Simulation summary

| Compound | Space group | Method | Cell volume per atom [Å³ per atom] | experiment |
|---|---|---|---|---|
| CV$_{2}$ | Pnma, no. 62 | DFT (r2SCAN) | 10.8 | CV2 (Pbcn): volume = 10.99 Å³/atom (diffraction) |